{"compound": "dolomite-type MgCdC2O6", "space_group": "R-3", "system": "Al substituting for C, 1 in 8", "method": "PBE", "a-axis lattice constant [Å]": 4.890, "cell parameter along the c axis [Å]": 15.90, "average bond length at the dopant site (3 nearest neighbors) [Å]": 1.725, "ΔV/V (per-atom volumes) [%]": 2.178}
{"compound": "MgAu2Al", "space_group": "P63/mmc", "system": "gallium-for-aluminum substitution, 1 in 8", "method": "r2SCAN", "substitutional energy [eV]": 0.36}
{"compound": "SiGe3N4O2", "space_group": "P1", "system": "neutral germanium vacancy (site 1 of 3), 30-atom cell, from the pure elements", "method": "SevenNet-0+D3(BJ) (machine-learned potential)", "E_form [eV]": 9.75}
{"compound": "TiSi2O6", "space_group": "C222", "method": "PBE", "calculated widest gap in the density of states around EF [eV]": 4.266, "calculated energy of the lowest unoccupied state relative to the highest occupied state [eV]": 4.266}
{"compound": "Ba2F2BrCl", "space_group": "P4mm", "system": "oxygen-for-chlorine substitution, 1 in 4", "method": "PBEsol", "a-axis lattice constant [Å]": 4.330, "cell parameter along the c axis [Å]": 7.499, "average bond length at the dopant site (9 nearest neighbors) [Å]": 3.072, "ΔV/V (per-atom volumes) [%]": -0.767}
{"compound": "InAlN2", "space_group": "Cm", "method": "r2SCAN", "remark": "doubtful", "orientationally averaged effective hole mass (harmonic average) [m_0]": 0.576}
{"compound": "YSc2N3", "space_group": "P2/m", "system": "neutral fluorine at an interstitial site, 24-atom cell, from the pure elements", "method": "PW91", "remark": "doubtful: it includes the strain energy of another functional's geometry", "E_form [eV]": -1.19}
{"compound": "α-GeTe", "space_group": "R3m", "system": "iodine-for-tellurium substitution, 1 in 16", "method": "PBEsol", "substitutional energy [eV]": 0.42}
{"compound": "(11-20)-oriented AlBN2 surface", "space_group": "P3m1", "system": "5.7 Å film", "method": "r2SCAN+rVV10", "calculated minimum direct band gap [eV]": 2.814}
{"compound": "NbMoAl10", "space_group": "R-3", "system": "neutral molybdenum on the niobium site, 48-atom cell, from the pure elements", "method": "SCAN", "remark": "doubtful: it includes the strain energy of another functional's geometry", "E_form [eV]": 0.07}
{"compound": "Bi4Sb2Te9", "space_group": "C2/m", "method": "PET-OMAD-S+D3(BJ) (machine-learned potential)", "remark": "without LO-TO splitting", "highest phonon wavenumber at q = 0 (without LO–TO splitting) [cm^-1]": 151}
{"compound": "Ga2SeS", "space_group": "C2/m", "method": "r2SCAN+D3(BJ)", "orientationally averaged effective hole mass (harmonic average) [m_0]": 0.385}
{"compound": "(110)-oriented rock-salt TaC surface", "system": "11.1 Å film", "method": "PBEsol", "electronic density of states near the Fermi level (within about 0.2 eV) [states/eV per atom]": 0.378}
{"compound": "Ge2SnSi5", "space_group": "R3m", "method": "PET-OMAD-S (machine-learned potential)", "ΔHf [eV per atom]": 0.07}
{"compound": "(100)-oriented PdNiSi2 surface", "space_group": "Pmn21", "system": "3.4 Å film", "method": "SevenNet-0 (machine-learned potential)", "surface energy per unit area [J m-2]": 0.98}
{"compound": "hcp Au", "space_group": "P63/mmc", "system": "neutral boron at an interstitial site, 36-atom cell", "method": "PBE", "maximum change in position of a host atom [Å]": 0.102}
{"compound": "(100)-oriented Sc3Pb surface", "space_group": "I4/mmm", "system": "6.5 Å film", "method": "PBE", "electronic density of states near the Fermi level (within about 0.2 eV) [states/eV per atom]": 1.729}
{"compound": "CsAl3", "space_group": "F222", "system": "tin-for-aluminum substitution (4-fold site), 1 in 18", "method": "r2SCAN", "substitutional energy [eV]": -0.31}
{"compound": "α-LiAlO2", "space_group": "R-3m", "system": "neutral Al-on-Li antisite, 64-atom cell, from the pure elements", "method": "SevenNet-l3i5 (machine-learned potential)", "E_form [eV]": 5.72}
{"compound": "HgBa2CuO4", "space_group": "P4/mmm", "system": "neutral O vacancy (6-fold site), 32-atom cell", "method": "PBE", "electronic density of states near the Fermi level (within about 0.4 eV) [states/eV per atom]": 0.137}
{"compound": "wurtzite H4NF", "system": "oxygen-for-fluorine substitution, 25% O", "method": "PBE", "net spin magnetization integrated over the cell [Bohr magnetons]": 1, "max. atomic spin moment ms [Bohr magnetons]": 0.813}
{"compound": "In2AlAsSb2", "space_group": "Cm", "method": "PBE", "mean interatomic distance between indium and its 4 nearest neighbouring atoms [Å]": 2.782}
{"compound": "AuIn2", "space_group": "Fm-3m", "experiment": "formation enthalpy -18 kcal/mol (298.15 K)", "method": "PBE", "ΔHf [eV per atom]": -0.24}
{"compound": "WMo3Se2Te6", "space_group": "Imm2", "method": "WC", "calculated widest gap in the density of states around EF [eV]": 0.680, "calculated energy of the lowest unoccupied state relative to the highest occupied state [eV]": 0.680}
{"compound": "(110)-oriented Fe2CoCu surface", "space_group": "Pmmm", "system": "6.0 Å film", "method": "SevenNet-0 (machine-learned potential)", "surface energy per unit area [J m-2]": 1.68}
{"compound": "W2SeTe3", "space_group": "P3m1", "system": "neutral W interstitial, 24-atom cell", "method": "LDA", "calculated energy of the lowest unoccupied state relative to the highest occupied state [eV]": 0.000}
{"compound": "SnO2", "space_group": "Cmmm", "system": "neutral O vacancy (site 1 of 2), under -2.4% of biaxial strain in the (110) plane, 24-atom cell, O-rich", "method": "MACE-MPA-0+D3(BJ) (machine-learned potential)", "E_form [eV]": 4.52}
{"compound": "cubic BAs", "experiment": "volume 13.63 Å³/atom (diffraction)", "method": "r2SCAN", "cell volume per atom [Å^3/atom]": 13.7}
{"compound": "MgHgZnTe3", "space_group": "P3m1", "system": "neutral mercury vacancy, 24-atom cell, from the pure elements", "method": "WC", "remark": "doubtful: it includes the strain energy of another functional's geometry", "E_form [eV]": 1.78}
{"compound": "AgCu", "space_group": "R-3m", "method": "WC", "remark": "doubtful: it includes the strain energy of another functional's geometry", "ΔHf [eV per atom]": 0.15}
{"compound": "Mg2Zn3O5", "space_group": "C2/m", "method": "MACE-MPA-0+D3(BJ) (machine-learned potential)", "ΔHf [eV per atom]": -2.08}
{"compound": "Mg2Zn", "space_group": "C2/c", "method": "PBE", "a-axis lattice constant [Å]": 8.918, "b [Å]": 5.300, "cell parameter along the c axis [Å]": 5.951, "volumetric mass density [g/cm3]": 3.218, "nearest-neighbor distance averaged over all atoms [Å]": 2.918, "lattice angle β of the conventional cell [degrees]": 123.2}